Within r2SCAN+rVV10, BaY2PdO5 (P4/mbm) is found to have a magnetic moment of 0.00 μB per atom.
TiTcO4 (P-421m) was studied in r²SCAN, where its density equals 5.40 g/cm³, its energy above competing phases equals 8 meV/atom and its cohesive energy equals 6.21 eV/atom.
Ca2Pd5Zn12 (Cm) was studied in r²SCAN, where its density equals 7.64 g/cm³, its energy above competing phases equals 31 meV/atom, its cohesive energy equals 2.68 eV/atom and its states at Fermi level equals 0.36 per eV per atom.
Within r²SCAN, cubic KY3F10 is found to have a magnetic moment of 0.00 μB per atom.
TlRhF3 (Pm-3m, No. 221) was studied in r²SCAN, where its largest atomic moment equals 0.81 μB, its magnetisation equals 0.15 T, its size of the spin polarisation at Fermi level equals 100 % and its lead of parallel spins over the best other order equals 66 meV per magnetic atom.
Si(CN2)2 (Pn-3m, No. 224) was studied in GGA-PBE, where its computed band gap equals 4.25 eV.
In the lab, AuCl (I41/amd) shows a formation enthalpy of -35.2 kJ/mol (298 K). AuCl (I4_1/amd, No. 141) was studied in r²SCAN, where its formation energy equals -0.32 eV per atom.
TiAlGe (Cmcm, No. 63) was studied in r²SCAN, where its formation energy equals -0.45 eV per atom.
Within r2SCAN+U, BaMg2Mo3O12 (P213) is found to have a computed least direct gap of 4.47 eV.
As measured, MgCr2O4 (Fd-3m) has a volume of 10.32 Å³/atom (293 K, diffraction). Within r2SCAN+U, spinel MgCr2O4 is found to have a volume of 10.4 Å³ per atom.
Within r²SCAN, Sc3Ni4Ge4 (Immm, No. 71) is found to have a magnetic moment of 0.00 μB per atom.
CoNbTe2 (Cmce, No. 64) was studied in r²SCAN, where its density equals 7.08 g/cm³, its energy above competing phases equals 36 meV/atom, its cohesive energy equals 4.30 eV/atom and its states at Fermi level equals 0.49 per eV per atom.